Computed values

| crystal | symmetry | case | theory | remark | result | expt. |
|---|---|---|---|---|---|---|
| Hf2S | P63/mmc | C substituting for S, 1 in 8 | r2SCAN | - | DOS near E_F (about ±0.4 eV) 0.319 states/eV per atom | - |
| Hf2ZrC3 | P-3m1 | Nb substituting for Zr, 12.5% Nb | r2SCAN | - | DOS near E_F (about ±0.4 eV) 0.142 states/eV per atom | - |
| Fe3Pd5 | Cmmm | - | PBEsol | - | DOS near E_F (about ±0.4 eV) 0.864 states/eV per atom; spin polarization ratio near the Fermi energy -58.59 %; largest single-site spin moment (m_max) 3.055 μB; magnetocrystalline anisotropy energy (MAE, easy axis positive) 0.026 meV per atom; K_u 0.305 MJ/m³; μ_orb of the most magnetic element 0.059 μB | - |
| potassium manganese trichloride | No. 140 | substitutional sulfur impurity at the chlorine site (2-fold site), 1 in 24 | PBEsol | - | substitution energy 2.10 eV | - |
| La2OS2 | - | (010)-cut slab, about 8 Å thick (on the ordered crystal's own axes) | HSE06 | - | EA 2.33 eV | - |
| Sr5Se4Te(100) | No. 87 | 19.9 Å film | PBEsol+D3(BJ) | - | EA 2.02 eV | - |
| Ca3Ag2Zn7 | No. 12 | - | N12 | - | DOS near E_F (about ±0.4 eV) 0.465 states/eV per atom | - |
| La2Ru2Ga | C2/c | - | PBEsol | - | DOS near E_F (about ±0.4 eV) 0.655 states/eV per atom; Voigt–Reuss–Hill shear modulus 23.85 GPa; VRH-averaged elastic modulus E 66.24 GPa; highest phonon frequency at q = 0 for the cell used in the calculation 223.9 cm-1; Hill-averaged Poisson ratio 0.389; longitudinal acoustic velocity (polycrystalline average) 3.889 km/s | - |
| cubic indium monoarsenide | No. 216 | substitutional carbon impurity at the arsenic site, 1 in 16 | HSE06 | doubtful: it includes the strain energy of another functional's geometry | substitution energy 3.83 eV | - |
| Mo2SSe2Te | - | substitutional antimony impurity at the tellurium site in a sheet, 25% Sb | N12-SX | - | computed largest E_g near the Fermi energy 1.016 eV; computed ε(lowest unoccupied) − ε(highest occupied) 0.725 eV; net magnetic moment of the simulation cell (spin only) 1 μB; largest single-site spin moment (m_max) 0.277 μB | - |
| MgHf2C | No. 194 | neutral magnesium-site vacancy, 32-atom cell | HSE12 | - | DOS near E_F (about ±0.4 eV) 0.405 states/eV per atom | - |
| ZrNb2C2(100) | No. 71 | 6.4 Å film | BEEF-vdW | doubtful: it includes the strain energy of another functional's geometry | surface formation energy 3.14 J/m² | - |
| CaRuIrSi2 | No. 119 | neutral silicon antisite on the ruthenium site, 25-atom cell | r2SCAN+SOC | - | DOS near E_F (about ±0.4 eV) 0.387 states/eV per atom | - |
| La2RhSe(11-20) | No. 166 | 8.2 Å film | HSEsol+SOC | doubtful: it includes the strain energy of another functional's geometry | surface formation energy 1.01 J/m² | - |
| TiSn2TaSe3S5 | No. 6 | - | r2SCAN+D3(BJ) | - | mean separation ⟨d⟩ between sulfur and its 3 closest neighbors 2.525 Å; mean separation ⟨d⟩ between selenium and its 3 closest neighbors 2.651 Å | - |
| InGa6P7 | No. 1 | substitutional zinc impurity at the gallium site (site 2 of 3), 1 in 12 | WC | - | computed largest E_g near the Fermi energy 1.445 eV; computed ε(lowest unoccupied) − ε(highest occupied) 0.000 eV | - |
| Hf2CrB6 | No. 162 | substitutional tantalum impurity at the hafnium site, 1 in 6 | r2SCAN | - | DOS near E_F (about ±0.4 eV) 0.197 states/eV per atom; spin polarization ratio near the Fermi energy 49.10 %; net magnetic moment of the simulation cell (spin only) 7.188 μB; largest single-site spin moment (m_max) 2.484 μB | - |
| Cr3Rh4 | C2/m | Mn substituting for Cr (next to 5 Cr and 7 Rh), 16.7% Mn | SOGGA11 | - | DOS near E_F (about ±0.4 eV) 1.224 states/eV per atom; spin polarization ratio near the Fermi energy -1.09 %; net magnetic moment of the simulation cell (spin only) 0.861 μB; largest single-site spin moment (m_max) 1.574 μB | - |
| alpha-ruthenium triiodide | No. 148 | - | optB88-vdW | - | DOS near E_F (about ±0.2 eV) 1.376 states/eV per atom | - |
| dimagnesium silicide | No. 189 | - | r2SCAN | - | average volume per atom 19.5 Å^3/atom | Mg2Si (Fm-3m): volume = 21.22 Å³/atom (diffraction) |
| Ag2GeS3 | Imm2 | (100) surface, 3.8 Å film | WC | - | ionization energy 5.49 eV | - |
| MgZrAu6 | C2/m | neutral Au vacancy (next to 8 Au, 2 Mg and 2 Zr), 32-atom cell, from the pure elements | r2SCAN | - | formation energy 1.05 eV | - |
| CuGa4AlO8 | No. 216 | neutral oxygen-site vacancy (next to 1 Cu and 3 Ga), 28-atom cell | r2SCAN | - | average outward breathing displacement of the defect's nearest neighbours -0.279 Å; maximum change in position of a host atom 0.695 Å | - |
| Y2S2Se | No. 71 | - | LDA | - | average volume per atom 25.7 Å^3/atom | - |